Simulation summary

scheelite-type BaWO4 [I41/a]; PBEsol; lattice constant a 5.613 Å; lattice constant c 12.53 Å [measured: a = 5.604, c = 12.708 Å (X-ray powder diffraction)]